Computed values

## MnFePtCo5 (Pmmm), -1% uniaxial strain along [010]
DFT-PBE results
net magnetic moment μ: 1.8 μB per atom

## GdNi4B4 (P42/nmc)
PBE+U results
net magnetic moment μ: 0.8 μB per atom

## K3Mn2Tl (Cmce)
DFT-PBE results
net magnetic moment μ: 1.5 μB per atom

## cubic LaMnO3
vdW-DF-cx results
net magnetic moment μ: 0.7 μB per atom

## VSe2, isolated sheet
AM05 results
remark: doubtful
net magnetic moment μ: 0.1 μB per atom

## PdFe (P-3m1, #164)
DFT-PBEsol results
net magnetic moment μ: 1.6 μB per atom
experimental value: PdFe (alloy, Fm-3m): saturation moment per atom = 1.685 μB (magnetic induction)

## CaCu5-type LaCo5, +1.2% equibiaxial strain in (11-20)
DFT-PBEsol results
net magnetic moment μ: 1.1 μB per atom
experimental value: unstrained LaCo5 (CaCu5 type, P6/mmm): saturation moment per atom = 1.18 μB

## TiAl3O6 (R3, #146)
DFT-r2SCAN results
net magnetic moment μ: 0.1 μB per atom

## H4MnO2Br2 (C2/m, #12), +3% strain along the [010] axis, no transverse cell relaxation
r2SCAN+rVV10 results
remark: not the ground state
net magnetic moment μ: 0.6 μB per atom

## β-H2NiO2, initial space group C2/m
rev-vdW-DF2 results
net magnetic moment μ: 0.4 μB per atom

## BaLaCo2O6 (P4/mmm), spins alternating (001) planes
DFT-PBE results
remark: doubtful
net magnetic moment μ: 0.0 μB per atom
experimental value: Ba0.5La0.5CoO3 (P4/mmm): saturation moment per atom = 0.3 μB (5 K, SQUID magnetometry)

## MnFe6Pt (Cmmm, #65), under 1.5 GPa pressure
DFT-PBE results
net magnetic moment μ: 2.1 μB per atom

## Zn2Ni3O5 (R-3m, #166), FM
PBEsol+U results
net magnetic moment μ: 0.6 μB per atom

## MnSe2 (Pa-3, #205)
DFT (LDA) results
net magnetic moment μ: 0.3 μB per atom
experimental value: MnSe2 (P-3m1): saturation moment per atom = 1.3 μB (monolayer, film, approximate, MBE-grown on GaSe-seeded GaAs)

## zircon GdVO4, +2% biaxial (110) strain at constant perpendicular cell length
LAK results
net magnetic moment μ: 1.2 μB per atom

## MnTe2 (P6_3/mmc, #194)
revPBE results
net magnetic moment μ: 1.0 μB per atom

## Hf2MoWFe8 (P3m1)
DFT-PBEsol results
remark: doubtful
net magnetic moment μ: 0.2 μB per atom

## Sr2RuSnO6 (P4/mbm, #127)
DFT-HSE06 results
net magnetic moment μ: 0.2 μB per atom

## C14 Laves phase NbFe2 (P63/mmc), +2.25% shear strain between [0001] and [1-100]
DFT-PBE results
net magnetic moment μ: 0.7 μB per atom

## MnS, isolated sheet
DFT-PBEsol results
net magnetic moment μ: 0.6 μB per atom

## VReS2Te2 (P-6m2, #187)
DFT-PBEsol results
net magnetic moment μ: 0.1 μB per atom

## Mn2SeTe (R3m, #160), FM
LAK results
net magnetic moment μ: 2.5 μB per atom

## VNbS4, isolated sheet
PW91 results
net magnetic moment μ: 0.3 μB per atom

## L12 FeNi3, +1.5% strain along the [111] axis, no transverse cell relaxation
DFT-PBEsol results
net magnetic moment μ: 1.2 μB per atom
experimental value: unstrained FeNi3 (Cu3Au type, Pm-3m): saturation moment per atom = 1.2 μB (ordered, approximate)